Computed values

[MACE-MPA-0 (machine-learned potential)] HfNb2N3 (space group I4/mmm), under biaxial strain of +1.5% in the (110) plane, other dimensions fixed: energy relative to the unstrained cell = 10.74 meV/atom, mean in-plane stress, positive in tension = 9.538 GPa
[PET-OMat-S (machine-learned potential)] ideal β-cristobalite germanium dioxide (space group Fd-3m): volume = 21.2 Å³/atom; vs experiment: GeO2 (P42/mnm): volume 9.21 Å³/atom (diffraction)
[DFT (PBE)] SiGe (space group P3m1) (remark: doubtful): mean electron effective mass = 0.18 m_e
[optB88-vdW] Ti5S2Se8 (space group P-3m1), lattice fixed to that of Hf5S2Se8 (remark: doubtful: so small a gap may close between the k-points): calculated band gap = 0.05 eV
[rSCAN] HfZrSn2Te8, 2D sheet, biaxial in-plane strain ε = +1.5%: work function = 5.39 eV
[DFT (r2SCAN)] TiPt2PdSi4 (space group Pm), -3% biaxial strain in the (001) plane: density of states within about 0.2 eV of the Fermi level = 0.505 states/eV per atom, energy relative to the unstrained cell = 23.27 meV/atom, mean in-plane stress, positive in tension = -8.437 GPa
[rev-vdW-DF2] TiTaS2Te2 (space group P-6m2), pressure: 1 GPa: density of states within about 0.2 eV of the Fermi level = 0.838 states/eV per atom
[CHGNet 0.3.0+D3(BJ) (machine-learned potential)] Al4TeSe2S (space group P3m1), under biaxial strain of +1.5% in the (0001) plane, other dimensions fixed: energy relative to the unstrained cell = 3.212 meV/atom, mean in-plane stress, positive in tension = 1.339 GPa
[DFT (PBEsol)] FeCoSb4 (space group P2/m): density of states at the Fermi level = 0.430 states/eV per atom, spin polarisation near the Fermi level = 13.08 %, largest spin moment on one atom = 0.578 μB
[MACE-MPA-0 (machine-learned potential)] NaYBi (space group I4/mmm), biaxial ε_∥ = -3%, (001) plane: energy relative to the unstrained cell = 17.14 meV/atom, mean in-plane stress, positive in tension = -3.385 GPa
[r2SCAN+rVV10] Cr2OSCl2 (space group Pmm2): density = 3.404 g/cm³, mean distance to the nearest neighbour = 2.229 Å, lattice constant a = 3.281 Å, lattice constant b = 4.476 Å, lattice constant c = 7.405 Å, mean distance from the Cl site to its 2 nearest neighbours = 2.344 Å
[HSE06+D3(BJ)] Y2TaPO8 (space group Cm), lattice fixed to that of Ce2TaPO8: calculated smallest direct gap = 4.936 eV